DFT results

r2SCAN run on BaSrMgAs2 (Cmc21) finished: static dielectric constant ε0 = 15.2
r2SCAN run on AlP (P42/mnm) finished: static dielectric constant ε0 = 9.4 [measured: AlP (F-43m): static permittivity 9.8 (compilation)]
PBEsol run on W3MoN8 (P-6m2) finished: static dielectric constant ε0 = 14.0
PBEsol run on indium orthoarsenate (C2221) (remark: doubtful: it relaxed to a cell whose proportions differ from the given one's by over 8%) finished: static dielectric constant ε0 = 7.4
r2SCAN run on LiAgGa2Se4 (I-42m) (remark: doubtful) finished: static dielectric constant ε0 = 9.3
r2SCAN run on K2NaLiSSe (Pmm2), +1% biaxial strain in the (100) plane, other dimensions held finished: static dielectric constant ε0 = 10.8
LDA run on Al2Ga2P3As (P3m1) (remark: doubtful) finished: static dielectric constant ε0 = 11.9
PBEsol run on CuRbS (I4/mmm), initially I-4m2 finished: static dielectric constant ε0 = 6.4
r2SCAN run on HgBeS2 (Pmc21) finished: static dielectric constant ε0 = 13.2
PBEsol run on silver zinc iodide (I-4) finished: static dielectric constant ε0 = 7.0
PBEsol run on InBiBa2S5 (Cmc21) finished: static dielectric constant ε0 = 21.8
r2SCAN run on RbBiSTe (R3m) finished: static dielectric constant ε0 = 42.4
PBEsol run on CdBe4Te5 (I-4m2) finished: static dielectric constant ε0 = 9.5
PBEsol run on LaC3O6H3 (R3m) finished: static dielectric constant ε0 = 7.8
r2SCAN+D3(BJ) run on NaYSTe (Cmmm) finished: static dielectric constant ε0 = 16.5
PBEsol run on Y2MoO6 (I-42m) finished: static dielectric constant ε0 = 12.5
PBEsol run on TiCa6S8 (Fm-3m) finished: static dielectric constant ε0 = 16.1
r2SCAN run on AlMg2AgSe4 (I-42m) finished: static dielectric constant ε0 = 7.4
r2SCAN run on rhombohedral perovskite potassium metaniobate, +2% biaxial strain in (0001), no Poisson relaxation finished: static dielectric constant ε0 = 23.7 [measured: unstrained KNbO3 (Amm2): static permittivity 1000 (component associated with r42)]
r2SCAN run on ZnBi2TiO6 (R3) finished: static dielectric constant ε0 = 38.8
r2SCAN run on ZrHgF6 (R-3) (remark: doubtful: it relaxed to a cell whose proportions differ from the given one's by over 8%) finished: static dielectric constant ε0 = 9.1
PBEsol run on MgAs2 (Pna21) finished: static dielectric constant ε0 = 11.2
LDA run on OsBa2H6 (Fm-3m) finished: static dielectric constant ε0 = 11.2
PBEsol run on MgBe2ZnSe3S (Cm) finished: static dielectric constant ε0 = 8.6
PBEsol run on ScLuO2S (P4mm), at the lattice parameters of LaScO2S finished: static dielectric constant ε0 = 33.6
r2SCAN run on orthorhombic bismuth metasilicate (Cmc21), -1% (100) biaxial strain finished: static dielectric constant ε0 = 34.9 [measured: unstrained Bi2SiO5 (orthorhombic, Cmc21): static permittivity 30]
PBEsol run on PbCdSe2 (C2/m) (remark: doubtful) finished: static dielectric constant ε0 = 88.3
r2SCAN run on Pb3ZrSr4O12 (P-1) finished: static dielectric constant ε0 = 23.0
PBEsol run on cubic BaZrO3 (Pm-3m) (remark: doubtful: two programs disagree under PBEsol) finished: static dielectric constant ε0 = 74.3 [measured: static permittivity 43 (ceramic, at 1 MHz)]
PBEsol run on HgZnO2 (C2/c), -4.5% (001) biaxial strain (remark: doubtful) finished: static dielectric constant ε0 = 15.3
r2SCAN run on yttrium monoaluminate (Pnma) finished: static dielectric constant ε0 = 16.7 [measured: static permittivity 16 (300 K, at 10 GHz)]
r2SCAN run on BaCdO2 (Pnma) finished: static dielectric constant ε0 = 17.5